Computed values

DFT-r2SCAN run on Zn2HgMg2O5 (R3m) finished: energy of formation = -1.80 eV per atom
TASK run on CsRbSe (P4/nmm) finished: computed smallest direct gap = 4.279 eV
DFT-PBEsol run on Al2Ga2BAs5 (R3m) finished: elastic constant C44 = 39.75 GPa, Poisson's ratio (Hill average) = 0.260, Vickers hardness (empirical estimate) = 6.648 GPa, longitudinal speed of sound in a polycrystal = 5.435 km/s, transverse speed of sound in a polycrystal = 3.096 km/s, elastic Debye temperature = 371.8 K
DFT-HSE06 run on GaAl3Ba2O8 (P1) finished: energy of formation = -2.95 eV per atom
TASK run on InMgTlI2Br4 (C2) finished: computed band gap = 3.22 eV
GW (G0W0 from HSE06) run on PdBaO3 (P6_3mc) finished: computed smallest direct gap = 4.098 eV
DFT-PBEsol run on Ba2PdPtTe2 (Pc) finished: energy of formation = -1.16 eV per atom
DFT-r2SCAN run on Ta2V4N3 (C2/m) finished: energy of formation = -1.03 eV per atom
DFT-HSE06 run on SrLiZn (P4/nmm), on the lattice of SrMgZn (remark: without LO-TO splitting) finished: top optical phonon = 265 cm⁻¹
MACE-MPA-0+D3(BJ) (machine-learned potential) run on orthorhombic AgCNS, -2% biaxial strain in the (001) plane finished: volume = 20.0 Å³ per atom [experiment: unstrained AgCNS (Pnnm): volume 20.16 Å³/atom (diffraction)]
DFT-HSE06 run on ScInSb2S6 (R3m), +3% biaxial strain in the (0001) plane, other dimensions held finished: computed band gap = 1.12 eV
DFT-r2SCAN run on NiCoRuW (Pmmm), +1% biaxial strain in the (001) plane finished: lowest optical phonon at the zone centre (negative if imaginary) = 128.0 cm⁻¹
MACE-MPA-0 (machine-learned potential) run on Pd4Hf3Lu (Cm) finished: highest zone-centre vibration of the computed cell = 158.2 cm⁻¹, energy of mixing from LuPd and HfPd in the Cmcm structure = 28.13 meV/atom
DFT-r2SCAN run on NiMn3As (P-4m2) finished: energy of formation = 0.20 eV per atom
PET-OMat-S (machine-learned potential) run on BiCo2Zr2Sb (P-4m2), 1 + 1 superlattice finished: mean lattice thermal conductivity at 300 K = 13.93 W/(m K), lattice thermal conductivity across the c axis at 300 K = 14.16 W/(m K), lattice thermal conductivity along the c axis at 300 K = 13.48 W/(m K), mean lattice thermal conductivity at 300 K with a single isotope of each element = 14.28 W/(m K)
DFT-r2SCAN run on ZnTe (zinc telluride), -1.2% uniaxial strain along [001] finished: volume = 28.4 Å³ per atom [experiment: unstrained ZnTe (F-43m): volume 28.08 Å³/atom (diffraction)]
DFT (LDA) run on PtFe5 (Cmmm) finished: density of states within about 0.2 eV of the Fermi level = 0.804 states/eV per atom, spin polarisation near the Fermi level = -32.04 %, largest spin moment on one atom = 2.644 μB
rev-vdW-DF2 run on L21 AlRu2Nb finished: volume = 14.6 Å³ per atom [experiment: volume 14.43 Å³/atom (diffraction)]
DFT (LDA) run on Sn3Si4C3 (R3m), +3% biaxial strain in the (0001) plane, other dimensions held finished: computed band gap = 0.00 eV
BEEF-vdW run on Zn3HgS2Se2 (Pmm2) finished: lowest optical phonon at the zone centre (negative if imaginary) = 28.61 cm⁻¹
DFT (LDA) run on As5P3 (P3m1) (remark: doubtful: it relaxed to a cell whose proportions differ from the given one's by over 8%) finished: volume = 20.8 Å³ per atom
r2SCAN+rVV10 run on AuO (I4_1/a) finished: computed band gap = 0.52 eV
DFT-r2SCAN run on AlB4N5 (R3m), +1% biaxial strain in the (0001) plane, other dimensions held finished: computed band gap = 3.62 eV
DFT-HSE06 run on TiGeO4 (Cmmm) finished: computed band gap = 2.88 eV
DFT-r2SCAN run on In4Co (Ccce), on the lattice of CoSn4 (remark: doubtful) finished: density of states within about 0.4 eV of the Fermi level = 0.611 states/eV per atom, spin polarisation near the Fermi level = -33.23 %, largest spin moment on one atom = 1.175 μB
optB88-vdW run on SnPt2S4Se2 (P3m1) (remark: doubtful: it includes the strain energy of another functional's geometry) finished: energy of formation = -0.43 eV per atom
MACE-MPA-0 (machine-learned potential) run on double perovskite strontium aluminum niobate, +1% biaxial strain in the (001) plane finished: energy relative to the unstrained cell = 2.217 meV/atom, mean in-plane stress, positive in tension = 2.849 GPa
DFT-r2SCAN run on Be2PN3 (Cmc2_1) finished: mean electron mass = 0.56 electron masses
r2SCAN+rVV10 run on NiAs-type titanium monosulfide, -1.6% biaxial strain in the (10-10) plane finished: mean Fermi velocity = 2.861 10⁵ m/s, energy relative to the unstrained cell = 6.344 meV/atom, mean in-plane stress, positive in tension = -4.423 GPa
WC run on La2CoNiSe6 (R-3) finished: density of states within about 0.4 eV of the Fermi level = 0.696 states/eV per atom
r2SCAN+rVV10 run on SO2 (sulfur dioxide) (Aea2) finished: energy of formation = -1.15 eV per atom
GAM run on Nb (niobium) (Fddd), at 9 GPa finished: volume = 17.7 Å³ per atom [experiment: Nb (Im-3m) at ambient pressure: volume 18.07 Å³/atom (diffraction)]